First-principles data

Formula & Space group & System & experiment & Functional & Remark & Result \\
\hline
(001)-oriented SnGe2 surface & Imma & 9.0 Å film with H-terminated surfaces & - & r²SCAN & - & ionization energy 4.38 eV \\
Al2S2Se & I41md & - & - & PBEsol & - & Debye temperature derived from elastic moduli 305.4 K \\
orthorhombic CuGeO3 & - & Pb dopant on a Ge site, 1 out of 8 & - & LDA & not the ground state & M_tot per cell 0.000 μ_B; largest on-site spin moment 0.000 μ_B \\
RuIr3O8 & R-3 & neutral Ru-on-Ir antisite, 24-site supercell, all Δμ = 0 relative to the elemental phases & - & HSE06 & doubtful: it includes the strain energy of another functional's geometry & defect formation enthalpy ΔH_f -0.71 eV \\
ZrTaS2Te2 & P3m1 & Nb substituting for Ta, 1 in 4 & - & PBEsol+DMFT & - & largest screened d-shell local moment in the paramagnetic phase 0.477 μ_B; maximum short-time (τ = 0) d-shell moment 1.802 μ_B \\
VOF2 & P1 & Sc dopant on a vanadium site (site 4 of 4), 1 out of 12 & - & HSE06 & doubtful: the cell isn't fully relaxed & theoretical maximum gap around the Fermi energy 2.862 eV; theoretical electronic gap between occupied and empty levels 2.862 eV; M_tot per cell 10 μ_B; largest on-site spin moment 1.559 μ_B \\
TiPt3Si3Ge & Pm & neutral Si-site vacancy (next to 5 Pt, 2 Si and 1 Ti), simulation box of 32 atoms & - & r²SCAN & - & average outward relaxation of the first-neighbor shell around the defect -0.047 Å; maximum host-atom displacement Δr_max 0.384 Å \\
Ga3SeS2 & - & Pb dopant on a Ga site (site 4 of 6) in a sheet, 1 out of 18 & - & LDA & - & theoretical maximum gap around the Fermi energy 1.081 eV; theoretical electronic gap between occupied and empty levels 0.000 eV \\
MnFeCoPd & P4mm & - & - & PET-OMat-S (machine-learned potential) & doubtful: it relaxed to a cell whose proportions differ from the given one's by over 8%; without LO-TO splitting & top zone-centre optical mode 255 cm⁻¹ \\
(010)-oriented CdZn3Se2Te2 surface & Cm & slab thickness = 6.3 Å & - & HSE06 & - & surface energy γ 0.26 J m⁻² \\
Cd5Se2Te3 & Cm & I dopant on a Se site, 1 out of 6 & - & r²SCAN & - & substitution energy 1.16 eV \\
Pb2SnS2Se & P1 & neutral Sn-on-Se antisite (next to 3 Pb and 3 Sn), simulation box of 36 atoms & - & HSE06 & - & average outward relaxation of the first-neighbor shell around the defect -0.021 Å; maximum host-atom displacement Δr_max 0.424 Å \\
(010)-oriented RuSeTe surface & P21/c & slab thickness = 12.3 Å & - & HISS+SOC & - & ionization energy 5.37 eV \\
KIn2F7 & Cmmm & - & KIn2F7 (P21/m): volume = 14.44 Å³/atom (diffraction) & r²SCAN & - & atomic volume 15.1 A^3/atom \\
Hg3Zn2Te5 & I-4m2 & - & - & r²SCAN & - & formation energy -0.33 eV atom⁻¹ \\
Ti4Mo3 & - & film with its surfaces parallel to the (10-11) planes, slab thickness ca. 11 Å, Miller indices {433} in the underlying cubic lattice, Hf substitution at the outermost Ti positions & - & r²SCAN & - & work function φ 3.06 eV \\
Ga5AlN2P4 & Cm & neutral N-site vacancy (site 1 of 2), simulation box of 36 atoms & - & LDA & - & theoretical electronic gap between occupied and empty levels 0.000 eV \\
TiTaC & R3m & Zr substituting for Ta (site 1 of 2), 1 in 8 & - & r2SCAN-L & - & electronic density of states near the Fermi level (within about 0.4 eV) 0.643 states/eV per atom \\
Mg2PtSn & P63/mmc & - & - & PBEsol & - & atomic volume 19.3 A^3/atom \\
B3 LiCl & - & neutral Cl-site vacancy, chlorine-rich, 54 atoms/cell & - & r2SCAN+D3(BJ) & - & defect formation enthalpy ΔH_f 5.22 eV \\
Ag2BC11F10 & Cm & far configuration & - & r2SCAN+D3(BJ) & - & largest on-site spin moment 0.131 μ_B; energy of the pair relative to the two isolated defects -0.004 eV \\
Co4InO8 & F-43m & - & - & PBEsol & - & electronic density of states near the Fermi level (within about 0.4 eV) 0.860 states/eV per atom; spin polarization P close to the Fermi level -30.33 %; G_Hill 47.69 GPa; Young's modulus (Voigt–Reuss–Hill average) 130.3 GPa; C11 200.0 GPa; C12 143.2 GPa \\
(110)-oriented TiRu3Al2 surface & P4/mmm & slab thickness = 8.5 Å & - & PBEsol & - & work function φ 4.70 eV \\
WMo2S6 & Cm & isolated sheet, 1-layer-thick film & - & LDA & - & electron effective mass 0.40 m₀ \\